SevenNet-l3i5+D3(BJ) (machine-learned potential) predicts that LiCu2SbI6 [P4/m] has a minimum optical phonon frequency ω_min at the Γ point (imaginary modes negative) of -93.70 cm-1.

MACE-MPA-0 (machine-learned potential) predicts that Ni6Sn2BiSb [Pmm2] has a minimum optical phonon frequency ω_min at the Γ point (imaginary modes negative) of 47.65 cm-1.

GGA-PBE gives HfSiO4 [Cmmm] a V/N of 10.4 Å³/atom. Experimentally, HfSiO4 (I41/amd) has a volume of 10.73 Å³/atom (diffraction).

r²SCAN+rVV10 predicts that Y3In3AlGaN8 [Cm] (remark: doubtful) has a harmonic average of the effective mass of holes over crystal directions of 0.902 m_e.

GGA-PBE gives Mg3Zn5SSe7 [Pm] a m_e* of 0.14 m_e.

GGA-PBE gives WFe2B3 [Amm2] a calculated bandgap energy of 0.00 eV.

HSE06@PBE gives Ge5Si9 [Cm] (+1.2% shear strain between [001] and [010]) a calculated direct gap E_g,dir of 1.536 eV.

WC gives AlB2-type HoB2 (+1% biaxial strain in the (0001) plane) an average electron speed at the Fermi level of 0.499 10⁵ m/s and a largest local magnetic moment (spin contribution) of 3.782 μB.

PET-OMat-S (machine-learned potential) gives Fe5B2Si [I4/mcm] (-0.8% biaxial strain in the (001) plane) a V/N of 9.6 Å³/atom.

r²SCAN predicts that NaLiFe4O6 [P-3m1] has an average DOS within approximately ±0.4 eV of the Fermi level of 0.388 states/eV per atom, a spin polarization near E_F of -100 % and a largest local magnetic moment (spin contribution) of 3.867 μB.

GGA-PBEsol gives AuGa [Pnma] a cell parameter a of 6.054 angstrom, a unit-cell parameter b of 3.633 angstrom, a c of 6.318 angstrom, a ρ_calc of 12.75 g cm⁻³ and an average nearest-neighbor distance of 2.598 angstrom. In experiments on it, a = 6.267, b = 3.421, c = 6.397 Å (diffraction, on the paper's own axes).

GGA-PBE gives Fe7NiB4 [Amm2] (at 2.5 GPa) a magnetic moment of 1.09 Bohr magnetons per atom.

revPBE gives AlB5N6 [Amm2] (remark: doubtful: it includes the strain energy of another functional's geometry) a formation energy per atom of -1.03 eV/atom.

PET-OMat-S (machine-learned potential) predicts that RuNbO4 [Cmmm] (remark: without LO-TO splitting) has a highest optical phonon frequency at Γ of 643 cm-1.

GFN1-xTB (tight binding) gives AlAs (+2.4% uniaxial strain along [001]) a V/N of 21.8 Å³/atom. As measured, unstrained AlAs (F-43m) has a volume of 22.67 Å³/atom (diffraction).

GGA-PBEsol predicts that BaSr3F8 [Pm-3m] has a harmonic average of the effective mass of holes over crystal directions of 2.941 m_e.

GW (G0W0 from LDA) predicts that Al3PAs2 [P3m1] (at 3 GPa) has a calculated direct gap E_g,dir of 2.766 eV.

r²SCAN+rVV10 gives MgCdSn2O4 [P4mm] a harmonic average of the effective mass of holes over crystal directions of 0.619 m_e.

GGA-PBE gives Cs4TlVP4 [I222] a V/N of 36.5 Å³/atom.

GGA-PBE predicts that Fe3Co2Pt [Imma] has a distance from cobalt to the furthest atom in its first coordination sphere of 2.820 angstrom.

BLYP predicts that HfVSiGe [Pmm2] has an average DOS within approximately ±0.2 eV of the Fermi level of 0.833 states/eV per atom.

GGA-PBE predicts that Mg2Pt2TlHgSi2 [P3m1] (+0.8% biaxial strain in the (0001) plane) has a strain along the (0001) plane normal of -0.611 %.

GGA-PBE predicts that MgZnSSe [P3m1] (-1.5% biaxial strain in the (0001) plane) has a calculated direct gap E_g,dir of 1.671 eV.

HSE predicts that La2PbSnO6 [R-3] (+1% biaxial strain in the (0001) plane) has a calculated bandgap energy of 3.37 eV.